Simulation summary

Q: What does DFT (r2SCAN) give for Ca2Rh3Zn (No. 166) ([0001] axis strained uniaxially by -1%)?
A: The D(E) averaged from about 0.2 eV below to about 0.2 eV above EF is 0.727 states/eV per atom, the strain energy is 0.900 meV atom⁻¹ and the uniaxial stress σ (positive in tension) is -1.645 GPa.

Q: What does SCAN0 give for HfS3 (P21/m) (+3% uniaxial strain along [100], other dimensions held)?
A: The theoretical min. direct gap is 2.872 eV.
Experimentally, HfS3 (monoclinic ZrSe3-type, P21/m) has a smallest direct gap of 2.3 eV (nanostructure, UV-vis-NIR absorption).

Task: estimate the hybrid DFT (HSE06) result for FeNi3 (No. 139) (remark: doubtful: it includes the strain energy of another functional's geometry).
Answer: formation energy -0.2 eV atom⁻¹

Q: What does HSE06+D3 give for SbSe2 (C2/m) (-2% biaxial strain in the (001) plane)?
A: The volume is 27 Å3/atom.

Q: What does DFT (PBEsol) give for HfZr6In (No. 38) (remark: doubtful: it relaxed to a cell whose proportions differ from the given one's by over 8%)?
A: The formation energy is -0.1 eV atom⁻¹.

Q: What does DFT (r2SCAN) give for MnFe6Ge (No. 187) ([11-20] axis strained uniaxially by +1.2%) (remark: doubtful: the cells may differ in a second way, such as a distortion that only some of them made, so their differences needn't come from the stated change)?
A: The D(E) averaged from about 0.2 eV below to about 0.2 eV above EF is 0.580 states/eV per atom.

Q: What does DFT (PBEsol) give for CoNi2In (No. 119)?
A: The volume is 13 Å3/atom.

Q: What does DFT (r2SCAN) give for TaW3Pt2 (No. 65)?
A: The volume is 16 Å3/atom.

Task: estimate the rev-vdW-DF2+U result for GeHfO3 (No. 221).
Answer: onset of the high-absorption region (α ≥ 10/μm) 2.538 eV, reflectance R at λ = 589 nm 30.20 %, index of refraction at 589 nm 3.416, k at 589 nm 0.273, index of refraction at 193 nm 1.405 and k at 193 nm 1.510

Q: What does DFT (LDA) give for TaPt3 (No. 221)?
A: The volume is 15 Å3/atom.
When TaPt3 (Pmmn) is measured, the volume is 15.39 Å³/atom (diffraction).

Q: What does DFT (r2SCAN) give for VPdPt (No. 59)?
A: The crystallographic density Dx is 13.68 g cm⁻³ and the mean nearest-neighbor separation is 2.672 Å.

Task: estimate the vdW-DF2 result for RhSn2 (No. 62).
Answer: D(E) averaged from about 0.4 eV below to about 0.4 eV above EF 0.478 states/eV per atom

Q: What does DFT (r2SCAN) give for ordered In0.5Al3.5NP3 (No. 25) (uniaxially strained by +2.4% along [010], zero transverse strain)?
A: The mean nearest-neighbor separation is 2.191 Å, the distance from aluminum to the closest atom in its first coordination shell is 2.009 Å and the largest Al–ligand distance in the first coordination shell is 2.426 Å.

Q: What does SCAN give for Li4CuBr5 (R3m)?
A: The theoretical min. direct gap is 1.936 eV.

Task: estimate the DFT (r2SCAN) result for PdRuF6 (No. 148) (remark: doubtful: the run may have ended in a false, metastable or unconverged electronic or spin state).
Answer: total magnetic moment per atom 0.2 μB/atom

Q: What does DFT (r2SCAN) give for ordered Sn0.5Ge0.5InP2 (No. 42) ((001) in-plane biaxial strain of +1.5%)?
A: The D(E) averaged from about 0.2 eV below to about 0.2 eV above EF is 0.089 states/eV per atom, the strain energy is 3.269 meV atom⁻¹ and the mean in-plane stress σ∥ (positive = tensile) is 1.483 GPa.